DFT results

When Zr2Si6C5Ge3 in P3m1 is calculated with r2SCAN, the near-Fermi-level density of states (DOS, window half-width ≈ 0.4 eV) is 0.226 states/eV per atom.
We ran SevenNet-l3i5 (machine-learned potential) on Ru3Ni in Immm (1.5 GPa) (remark: doubtful: it relaxed to a cell whose proportions differ from the given one's by over 8%) and found that its V/N is 13.1 A^3/atom.
We ran SevenNet-0 (machine-learned potential) on Ni2CuSn in R3m and found that its min. optical phonon freq. at Γ (imag. as negative) is -25.65 cm^-1.
When PbSiO4 in Pmn21 is calculated with PBEsol, the enthalpy of formation is -1.66 eV atom⁻¹.
We ran PET-OMAD-S (machine-learned potential) on Hf2ZrGeSi2N8 in C2 (uniaxial strain ∥ [010]: +2%) and found that its E(ε) − E(0) is 2.342 meV per atom and its σ (uniaxial, tension positive) is 3.234 GPa.
As measured, Nb3Sn (Pm-3n) has a density of 8.92 g/cm³ and a = 5.29 Å (X-ray diffraction). When A15 Nb3Sn in Pm-3n is calculated with PBE, the D_calc is 8.784 g/cc, the mean nearest-neighbor separation is 2.737 Å, the length of lattice vector a is 5.316 Å and the average distance from the Sn site to its 12 nearest neighbors is 2.972 Å.
When AgPb in Pm-3m is calculated with EAM (force field), the V/N is 23.1 A^3/atom.
When MnFe2CoPt2 in P2/m is calculated with PBEsol, the near-Fermi-level density of states (DOS, window half-width ≈ 0.2 eV) is 0.929 states/eV per atom, the degree of spin polarisation around E_F is -48.14 % and the max. atomic spin moment m_s is 3.360 μ_B.
When Y2In3BP6 in Cm is calculated with HSE06@PBE, the calculated direct gap E_g,dir is 0.922 eV.
When WTeMoO9 in P3m1 is calculated with PBE, the electron effective mass is 0.54 m_0.
When a sheet of SnS (-0.75% biaxial strain in its plane) is calculated with PBEsol, the VBM depth below vacuum is 4.40 eV.
When B2 AuCd in Pm-3m ((001) plane strained biaxially by +2.4%) is calculated with r2SCAN, the near-Fermi-level density of states (DOS, window half-width ≈ 0.2 eV) is 0.244 states/eV per atom, the avg. Fermi velocity v_F is 15.35 10⁵ m/s, the E(ε) − E(0) is 2.384 meV per atom and the average in-plane stress (tensile positive) is 0.861 GPa.
When Hg2SSe in P-4m2 (at the lattice parameters of Cd2SSe) is calculated with CHGNet 0.3.0 (machine-learned potential), the elastic stiffness constant C44 is 12.85 GPa, the Hill-averaged Poisson ratio is 0.436, the aggregate compressional wave velocity V_P is 2.857 km/s, the polycrystalline transverse sound velocity is 0.962 km/s and the Θ_D (elastic) is 107.4 K.
We ran PBEsol on AsCoO3 in P4mm (5 GPa) and found that its calculated band-gap energy is 0.00 eV.
We ran PBE on Sr2HfMnO6 in P4/mmm (remark: not the ground state) and found that its D_calc is 6.515 g/cc, its mean nearest-neighbor separation is 2.113 Å, its length of lattice vector a is 4.037 Å, its unit-cell parameter c is 7.891 Å and its average distance from the Mn site to its 6 nearest neighbors is 1.966 Å.
We ran PET-OMat-S (machine-learned potential) on SrRuO3 in Imma (5 GPa) and found that its H − H(Cmcm) is -31.53 meV per atom.
When VMoC2 in P4/mmm ((110) plane strained biaxially by +2.25%) is calculated with PBEsol, the near-Fermi-level density of states (DOS, window half-width ≈ 0.2 eV) is 0.605 states/eV per atom and the avg. Fermi velocity v_F is 5.033 10⁵ m/s.
We ran LDA on Sr2TiOsS6 in I4/m (remark: doubtful: it includes the strain energy of another functional's geometry) and found that its enthalpy of formation is -1.30 eV atom⁻¹.
Experiment gives Pm (P63/mmc) a bulk modulus of 38 GPa (298 K). We ran PBE on fcc Pm and found that its bulk modulus B_0 is 37 GPa.
When CoAg in Pm-3m is calculated with PBE, the near-Fermi-level density of states (DOS, window half-width ≈ 0.2 eV) is 1.087 states/eV per atom, the avg. Fermi velocity v_F is 3.048 10⁵ m/s, the degree of spin polarisation around E_F is -73.52 % and the max. atomic spin moment m_s is 1.690 μ_B.
When BeS2 in Cccm is calculated with PBEsol, the bulk modulus B_0 is 39 GPa.
We ran PET-OMAD-S (machine-learned potential) on Nb7V in P2/m and found that its enthalpy of formation is 0.03 eV atom⁻¹.
We ran PBEsol on Ta3Nb3C2P4 in P-3m1 and found that its enthalpy of formation is -0.53 eV atom⁻¹.
We ran PET-MAD-S 1.6 (machine-learned potential) on rocksalt TaC in Fm-3m (+3% strain along [001], no Poisson relaxation) and found that its E(ε) − E(0) is 16.90 meV per atom and its σ (uniaxial, tension positive) is 15.43 GPa.